[r²SCAN+rVV10] F5SbSr in Pbcm: net magnetic moment = 0.00 μB/atom
[DFT-r2SCAN] antiperovskite Sc3AlC in Pm-3m: net magnetic moment = 0.00 μB/atom
[DFT-PBEsol] Cr2Ge5Ti4 in Ibam: net magnetic moment = 0.00 μB/atom
[DFT-r2SCAN] Ba2O3Pd in Immm: net magnetic moment = 0.00 μB/atom
[DFT-r2SCAN] Mg2ScZn in F-43m: net magnetic moment = 0.00 μB/atom
[DFT-r2SCAN] Si3Ti2Zr3 in P6_3/mcm (remark: the magnetic order is undecided): net magnetic moment = 0.00 μB/atom
[r²SCAN+U+rVV10] BaCuB2O5 in C2 (remark: the magnetic order is undecided): net magnetic moment = 0.11 μB/atom
[DFT-HSE06] Cr3MgS8V in R3m: net magnetic moment = 0.69 μB/atom
[DFT-r2SCAN] AlIr3Re2 in Cmmm: net magnetic moment = 0.00 μB/atom
[DFT-r2SCAN] MnNaO6WY in P2_1: net magnetic moment = 0.00 μB/atom
[r²SCAN+U] NiO6Sr2W in I4/m: net magnetic moment = 0.00 μB/atom
[DFT-r2SCAN] LiV2N3 in Cmcm (remark: the magnetic order is undecided): net magnetic moment = 0.00 μB/atom
[DFT-r2SCAN] Ba3PdSb2 in Pnma: net magnetic moment = 0.00 μB/atom
[DFT-r2SCAN] L12 FePt3: net magnetic moment = 0.00 μB/atom; vs lab value: Fe0.25Pt0.75 (alloy, Fm-3m): saturation moment per atom = 0.94 μB (4.2 K, magnetization)
[r²SCANh] F5LiPb in C2/c: net magnetic moment = 0.00 μB/atom
[DFT-r2SCAN] zinc-blende InN: net magnetic moment = 0.00 μB/atom
[DFT-r2SCAN] ordered Na0.5Li0.5BNH5 in P-1: net magnetic moment = 0.00 μB/atom
[DFT-r2SCAN] MnSn2 in I4/mcm: net magnetic moment = 0.00 μB/atom
[r²SCAN+rVV10] CePd2Ga3 in P6/mmm (remark: the magnetic order is undecided): net magnetic moment = 0.00 μB/atom
[r²SCAN+rVV10] Se2V3 in I4/mmm (remark: the magnetic order is undecided): net magnetic moment = 0.00 μB/atom
[DFT-r2SCAN] CsMo6Te7 in R-3: net magnetic moment = 0.00 μB/atom
[DFT-r2SCAN] Ga2SnTe in I-42d: net magnetic moment = 0.00 μB/atom
[r²SCAN+U] MnO3Zr in R3c: net magnetic moment = 0.00 μB/atom
[DFT-r2SCAN] Eu3HgO in Pm-3m: net magnetic moment = 4.50 μB/atom